Computed values

At the r²SCAN level, inverse Heusler Mn$_2$RhGa [F$\bar{4}$3m] shows a largest local moment of 3.85 μB, a J$_s$ of 0.14 T, an absolute value of the spin polarization at E$_F$ of 4 % and an energy advantage of parallel spin alignment over the best alternative arrangement of -30 meV per magnetic atom.

Experimentally, CuCl2 (C2/m) has an ordered moment of 0.5 μB (for Cu, at 2 K, by neutron diffraction, on a powder). According to r2SCAN+D4, CuCl2 [P21/c] has a largest local moment of 0.48 μB, a J$_s$ of 0.00 T and an energy advantage of parallel spin alignment over the best alternative arrangement of -57.1 meV per magnetic atom.

Experiment gives LiCrO2 (R-3m) an ordered moment of 2.68 μB (for Cr, give or take 0.13). According to PBE+U, LiCrO$_2$ [Fd$\bar{3}$m] has a largest local moment of 2.44 μB, a J$_s$ of 0.00 T and an energy advantage of parallel spin alignment over the best alternative arrangement of -35 meV per magnetic atom.

At the GGA-PBE level, GdMgCu2 [Fm-3m] shows a largest local moment of 7.01 μB, a J$_s$ of 0.00 T, an absolute value of the spin polarization at E$_F$ of 0.0 % and an energy advantage of parallel spin alignment over the best alternative arrangement of -3 meV per magnetic atom.

In the lab, Lu2V2O7 (Fd-3m) shows an ordered moment of 0.97 μB (powder, for V, 5 K, SQUID saturation moment per V) and a net moment of 0.176 μB/atom (at 5 K, by magnetisation measurements, on a polycrystal). According to PBE0, pyrochlore Lu2V2O7 [Fd-3m] has a largest local moment of 0.82 μB, a J$_s$ of 0.19 T and an energy advantage of parallel spin alignment over the best alternative arrangement of 4 meV per magnetic atom.

At the r²SCAN level, FeNiP [P4/nmm] shows a largest local moment of 2.47 μB, a J$_s$ of 0.00 T, an absolute value of the spin polarization at E$_F$ of 0.0 % and an energy advantage of parallel spin alignment over the best alternative arrangement of -146 meV per magnetic atom.

At the GGA-PBE level, Na2Ti3Cl8 [R-3m] shows a largest local moment of 1.39 μB, a J$_s$ of 0.00 T, an absolute value of the spin polarization at E$_F$ of 0.0 % and an energy advantage of parallel spin alignment over the best alternative arrangement of -6 meV per magnetic atom.

At the r2SCAN+rVV10 level, CsAuUSe$_3$ [Cmcm] (remark: the magnetic order is undecided) shows a largest local moment of 2.03 μB, a J$_s$ of 0.13 T and an energy advantage of parallel spin alignment over the best alternative arrangement of 1 meV per magnetic atom.

At the r2SCAN+U+rVV10 level, ZnMnF$_4$ [I4$_1$md] shows a largest local moment of 4.21 μB, a J$_s$ of 0.00 T and an energy advantage of parallel spin alignment over the best alternative arrangement of -10 meV per magnetic atom.

According to r²SCAN, SmMn$_6$Ge$_6$ [P6/mmm] (remark: 4f moments left out) has a largest local moment of 2.48 μB, a J$_s$ of 0.00 T, an absolute value of the spin polarization at E$_F$ of 0.0 % and an energy advantage of parallel spin alignment over the best alternative arrangement of -16 meV per magnetic atom.

According to r²SCAN, Cr5Se5S2Cl [Cm] has a largest local moment of 2.97 μB, a J$_s$ of 0.67 T, an absolute value of the spin polarization at E$_F$ of 100 % and an energy advantage of parallel spin alignment over the best alternative arrangement of 4.1 meV per magnetic atom.

At the r²SCAN level, Li10Ge5IrO18 [C2] shows a largest local moment of 1.00 μB, a J$_s$ of 0.00 T, an absolute value of the spin polarization at E$_F$ of 0.0 % and an energy advantage of parallel spin alignment over the best alternative arrangement of -18.9 meV per magnetic atom.